Within HSE, Al$_4$N$_3$P [No. 156] (at 9 GPa) (remark: without LO-TO splitting) is found to have a highest zone-center phonon of 833 cm⁻¹.
Be3Zn2Se5 [R3m] was studied in GGA-PBEsol (remark: without LO-TO splitting), where its highest zone-center phonon equals 554 cm⁻¹.
Within r2SCAN+D3(BJ), AsClSe [No. 156] (at 3 GPa) (remark: without LO-TO splitting) is found to have a highest zone-center phonon of 291 cm⁻¹.
Within HSE, ordered Sc$_2$In$_{0.5}$Al$_{0.5}$ [No. 187] (shear strain of +4.5% between the [0001] and [1$\bar{1}$00] directions) (remark: without LO-TO splitting) is found to have a highest zone-center phonon of 283 cm⁻¹.
Within r²SCAN, MoRu$_2$Zr$_3$ [No. 123] (remark: without LO-TO splitting) is found to have a highest zone-center phonon of 265 cm⁻¹.
PtTa [No. 38] was studied in MACE-MPA-0 (machine-learned potential) (remark: without LO-TO splitting), where its highest zone-center phonon equals 135 cm⁻¹.
Within GGA-PBEsol, ordered HfSi$_{0.75}$Ge$_{0.25}$ [No. 6] (same cell size and shape as Pt$_4$Si$_3$Ge) (remark: without LO-TO splitting) is found to have a highest zone-center phonon of 507 cm⁻¹.
HgPb$_3$Se$_3$Te [No. 160] (at 6 GPa) was studied in GGA-PBEsol (remark: without LO-TO splitting), where its highest zone-center phonon equals 158 cm⁻¹.
Within GGA-PBEsol, F$_6$NaRbZr [No. 149] (remark: without LO-TO splitting) is found to have a highest zone-center phonon of 563 cm⁻¹.
rutile GeO2 [P42/mnm] was studied in AM05 (remark: without LO-TO splitting), where its highest zone-center phonon equals 811 cm⁻¹. As measured, it has a highest zone-centre phonon of 870 cm⁻¹ (rutile, B2g Raman).
Co$_2$Sn$_3$ [No. 164] (same cell size and shape as Co$_2$In$_3$) was studied in r²SCAN (remark: without LO-TO splitting), where its highest zone-center phonon equals 201 cm⁻¹.
SiSn [P63mc] (-0.5% biaxial strain in the (0001) plane) was studied in GFN1-xTB (tight binding) (remark: without LO-TO splitting), where its highest zone-center phonon equals 364 cm⁻¹.
Within r²SCAN, CaHf$_2$O$_6$Zn [No. 44] (remark: without LO-TO splitting) is found to have a highest zone-center phonon of 805 cm⁻¹.
Within r²SCAN, AsBi$_3$Ga$_3$In [No. 38] ((001) plane strained biaxially by +0.5%) (remark: without LO-TO splitting) is found to have a highest zone-center phonon of 212 cm⁻¹.
MnNi$_2$Pt [No. 123] (same cell size and shape as Ni$_2$PtPd) was studied in MACE-MPA-0 (machine-learned potential) (remark: without LO-TO splitting), where its highest zone-center phonon equals 231 cm⁻¹.
Ni3InAl2 [P4/mmm] was studied in PET-OMat-S (machine-learned potential) (remark: without LO-TO splitting), where its highest zone-center phonon equals 342 cm⁻¹.
Within r²SCAN, rhombohedral GaLaO$_3$ [No. 167] (remark: without LO-TO splitting) is found to have a highest zone-center phonon of 719 cm⁻¹.
ordered In$_{0.5}$Al$_{0.5}$Zr$_3$ [No. 123] was studied in HSE (remark: without LO-TO splitting), where its highest zone-center phonon equals 254 cm⁻¹.
ordered LaYP$_{0.5}$Sb$_{0.5}$Bi [No. 10] ((100) plane strained biaxially by +1.2%) was studied in r²SCAN (remark: without LO-TO splitting), where its highest zone-center phonon equals 213 cm⁻¹.
Within PET-OMAD-S (machine-learned potential), Cd7S5Se2 [R3m] (remark: without LO-TO splitting) is found to have a highest zone-center phonon of 290 cm⁻¹.
Within MACE-MPA-0 (machine-learned potential), RbCu3SSe [P3m1] (remark: without LO-TO splitting) is found to have a highest zone-center phonon of 392 cm⁻¹.
Within GGA-PBEsol, W2MoB2 [P4/mbm] (remark: without LO-TO splitting) is found to have a highest zone-center phonon of 588 cm⁻¹.
Within GGA-PBEsol, C40 Si$_2$W ((10$\bar{1}$0) plane strained biaxially by +2%) (remark: without LO-TO splitting) is found to have a highest zone-center phonon of 410 cm⁻¹. In experiments on Si2W (I4/mmm), the highest zone-centre phonon is 450 cm⁻¹ (film, Raman scattering).
Within HSE, ordered CdSiP$_{0.5}$Sb$_{1.5}$ [No. 5] (remark: without LO-TO splitting) is found to have a highest zone-center phonon of 442 cm⁻¹.
Within optB88-vdW, HfSeTe [P3m1] (+3% biaxial strain in the (0001) plane, other dimensions held) (remark: without LO-TO splitting) is found to have a highest zone-center phonon of 178 cm⁻¹.
Within r²SCAN, Al$_3$SSe [No. 10] (remark: without LO-TO splitting) is found to have a highest zone-center phonon of 399 cm⁻¹.
LaNi2Ga2 [I4/mmm] (on the lattice of LaAg2Ga2) was studied in PET-OMat-S (machine-learned potential) (remark: without LO-TO splitting), where its highest zone-center phonon equals 185 cm⁻¹.
BaHfS$_3$ [No. 12] was studied in r²SCAN (remark: without LO-TO splitting), where its highest zone-center phonon equals 375 cm⁻¹.
Within PET-OMAD-S (machine-learned potential), AlGa$_2$Ge [No. 123] (remark: without LO-TO splitting) is found to have a highest zone-center phonon of 204 cm⁻¹.
Within PET-OMAD-S (machine-learned potential), HfNiP [No. 187] ((0001) plane strained biaxially by -2.4%) (remark: without LO-TO splitting) is found to have a highest zone-center phonon of 500 cm⁻¹.
Within GGA-PBEsol, ordered Sn$_{0.8}$Ge$_{0.2}$Se [No. 166] (remark: without LO-TO splitting) is found to have a highest zone-center phonon of 165 cm⁻¹.
B$_3$InN$_4$ [No. 8] was studied in r²SCAN (remark: without LO-TO splitting), where its highest zone-center phonon equals 1230 cm⁻¹.